Calculated properties

* Cu<sub>2</sub>MnTiS<sub>4</sub> (space group I-42m): GGA-PBEsol (remark: not the ground state) V/N 18.5 A^3/atom
* MnZnO3 (space group R32): PET-OMat-S (machine-learned potential) V/N 10.2 A^3/atom
* Zn4InGaO7 (space group P63/mmc): GGA-PBE V/N 12.3 A^3/atom
* Li<sub>2</sub>VNbS<sub>6</sub> (space group R-3): SevenNet-l3i5 (machine-learned potential) V/N 17.8 A^3/atom
* YSc<sub>2</sub>InN<sub>4</sub> (space group I-4m2), +1.5% (001) biaxial strain: GGA-PBEsol V/N 12.6 A^3/atom
* CdHgSeTe (space group P3m1): TPSS V/N 33.4 A^3/atom
* Ruddlesden-Popper Ba2ZrO4 (space group I4/mmm), +3% uniaxial strain along [110]: rigid-ion Morse (force field) V/N 17.3 A^3/atom; vs measured: unstrained Ba2ZrO4 (I4/mmm): volume = 17.16 Å³/atom (diffraction)
* TiNbN2 (space group I41/amd): GGA-PBE V/N 10.2 A^3/atom
* HfTa2WC4 (space group R3m), -2% biaxial strain in the (0001) plane: r²SCAN V/N 10.9 A^3/atom
* HfTaSi8C10 (space group Cm): GGA-PBE V/N 11.3 A^3/atom
* NaLaTi<sub>2</sub>O<sub>6</sub> (space group Fm-3m): rSCAN V/N 11.6 A^3/atom
* IrSi (space group P2<sub>1</sub>3): GGA-PBE V/N 13.5 A^3/atom; vs measured: IrSi (Pnma): volume = 13.99 Å³/atom (diffraction)
* Ag3V2SbO6 (space group C2/m): PBE+U V/N 14.8 A^3/atom
* MnCuZnAl (space group P4mm): PET-OMat-S (machine-learned potential) V/N 13.2 A^3/atom
* Hg<sub>3</sub>Sb (space group Pmmm): PET-OMat-S (machine-learned potential) V/N 28.4 A^3/atom
* Ba<sub>2</sub>SrZr<sub>3</sub>O<sub>9</sub> (space group Cmmm): r²SCAN V/N 14.7 A^3/atom